compound  symmetry  experiment  theory  volume per atom [Å^3/atom]
CuH  P6_3mc  volume = 8.36 Å³/atom (diffraction)  LDA  7
orthorhombic EuMnO3  -  volume = 11.67 Å³/atom (diffraction)  AM05  11